Computed values

DFT (r2SCAN) run on (0001) hexagonal Al₃Zr₅C surface (space group #193), top layer 2 Zr (out of Zr₂C), then Zr₃Al₃ finished: electron work function = 3.1 eV
DFT (r2SCAN) run on Sr4MgFe3O12 (space group Im-3m), (100) surface, ending in O over Sr4O2 finished: electron work function = 3.6 eV
DFT (r2SCAN) run on (10-11) Mn5Si3-type Y₅Si₃ surface, top layer Si, then Y finished: electron work function = 3.1 eV; vs observed: Y5Si3 (P63/mcm): work function 3.5 eV
DFT (r2SCAN) run on (001) tetragonal Ni₅Co surface (space group #123), top layer Ni, then Ni and Co finished: electron work function = 5.0 eV
DFT (r2SCAN) run on (101) tetragonal MoTaN surface (space group #129), top layer Ta, then MoN finished: electron work function = 4.6 eV
DFT (r2SCAN) run on (101) tetragonal PtBaGe₃ surface (space group #107), top layer Ge, then Ge and Pt finished: electron work function = 4.6 eV
r2SCAN+rVV10 run on (110) antiperovskite SnSr₃O surface, top layer half a layer of Sr, then SrSnO finished: electron work function = 1.8 eV
DFT (r2SCAN) run on (010) orthorhombic Al₂Mn₃B₂ surface (space group #65), top layer Mn, then Al finished: electron work function = 3.8 eV
DFT (r2SCAN) run on (111) cubic IrBaP surface (space group #198), top layer half a layer of Ba, then P finished: electron work function = 2.9 eV
DFT (r2SCAN) run on Ba2MnZn2As2O2 (space group I4/mmm), (101) surface, ending in As over Zn finished: electron work function = 2.6 eV
DFT (r2SCAN) run on (110) cubic Ag₁₆Ca₆N surface (space group #229), top layer half a layer of Ag, then 4 Ag finished: electron work function = 3.9 eV
DFT (r2SCAN) run on (110) tetragonal Ni₄HfP₂ surface (space group #136), top layer Hf₂P₂, then 2 Ni finished: electron work function = 3.9 eV
DFT (r2SCAN) run on Zr9Mo4O3 (space group P63/mmc), (0001) surface, ending in 3 Zr over Zr3Mo3 finished: electron work function = 3.3 eV
DFT (r2SCAN) run on TaNbMn2 (space group P4/mmm), (100) surface, ending in half a plane of Mn over TaNb finished: electron work function = 3.9 eV
DFT (r2SCAN) run on (100) cubic MgSi₂₃ surface (space group #223), top layer Mg (out of MgSi₆), then 2 Si finished: electron work function = 4.1 eV
DFT (r2SCAN) run on (001) triclinic In₃Eu₈ surface (space group #2), top layer half a layer of Eu, then Eu finished: electron work function = 2.3 eV
DFT (r2SCAN) run on Hf2In (space group I4/mmm), (103) surface, ending in Hf2In over Hf2In finished: electron work function = 4.3 eV
DFT (r2SCAN) run on BaPt2Ga2 (space group P21/c), (110) surface, ending in Ba over BaGa finished: electron work function = 2.6 eV
DFT (r2SCAN) run on BaHg (space group Pm-3m), (111) surface, ending in Hg over Ba finished: electron work function = 2.8 eV
DFT (r2SCAN) run on (101) tetragonal Cr₅B₂P surface (space group #140), top layer Cr, then B finished: electron work function = 4.2 eV
DFT (r2SCAN) run on (110) orthorhombic InNa₂ surface (space group #20), top layer Na, then Na and Na finished: electron work function = 2.5 eV
DFT (r2SCAN) run on (10-11) rhombohedral GaHf₂N surface (space group #166), top layer Ga, then Hf finished: electron work function = 3.9 eV
DFT (r2SCAN) run on (100) tetragonal TiGeSb surface (space group #129), top layer TiGeSb, then TiGeSb finished: electron work function = 4.3 eV
DFT (r2SCAN) run on (111) cubic Rh₂Ba surface (space group #227), top layer Rh, then Ba finished: electron work function = 2.5 eV